DFT results

Compound	Symmetry	Method	Volume [Å³ per atom]	lab value
Co9AgCu2	P-1	MACE-MPA-0 (machine-learned potential)	11.7	-
tetragonal Hg₄ZnSeTe₄	I4̄m2	GGA-PBEsol	32.1	-
rhombohedral Al₅P₂AsSb₂	R3m	PET-MAD-S 1.6 (machine-learned potential)	24.4	-
CoNb2O6	P42/mnm	GGA-PBEsol	11.2	CoNb2O6 (Pbcn): volume = 11.32 Å³/atom (diffraction)
orthorhombic gold gallium antimonide Au₂GaSb₂	Cmc2₁	r²SCAN	24.0	-
Ba2In7Sn	P-4m2	GGA-PBEsol	29.6	-
tetragonal PdAgSn₄ intermetallic	P4/mmm	LDA	23.2	-
trigonal PbSi₅Ge₆	P3m1	HSE	22.8	-